compound  symmetry  system  theory  remark  result  experimental value
RbCsS$_2$  Imm2  -  M05-2X  -  theoretical bandgap energy 4.90 eV  -
Ir2CrGaO8  Immm  -  rMS-RPBEl  -  DOS near E$_F$ (about ±0.4 eV) 0.374 states/eV per atom; spin polarisation near the Fermi level -3.80 %; maximum local spin moment 2.401 μ_B  -
Al$_3$InSb$_4$  R3m  -  LDA  -  theoretical E$_g$^dir 0.549 eV  -
GaLiNiCa  R3m  using the SrNiLiGa cell parameters  LDA  -  DOS near E$_F$ (about ±0.2 eV) 0.662 states/eV per atom  -
BaIn2O4  P21/m  -  MACE-MPA-0 (machine-learned potential)  -  E$_f$ -2.06 eV atom⁻¹  -
SnPSe  Immm  -  PET-OMat-S (machine-learned potential)  without LO-TO splitting  highest Γ-point phonon frequency 698 cm-1  -
GaBiSe$_2$Te  P2$_1$/m  under an applied pressure of 3 GPa  r2SCAN+D3(BJ)  -  a-axis length 6.745 Å; unit-cell edge length b 3.870 Å; lattice parameter c 9.944 Å; mass per unit volume 7.276 g cm⁻³; mean nearest-neighbor separation 2.607 Å; mean distance d$_{avg}$ of the 3 nearest atoms from the Ga site 2.471 Å  -
LaNbO$_4$ (lanthanum orthoniobate)  P2/c  -  r2SCAN  without LO-TO splitting  highest Γ-point phonon frequency 789 cm-1  LaNbO4 (C2/c): highest zone-centre phonon 803 cm⁻¹ (at room temperature, by Raman spectroscopy, on a polycrystal)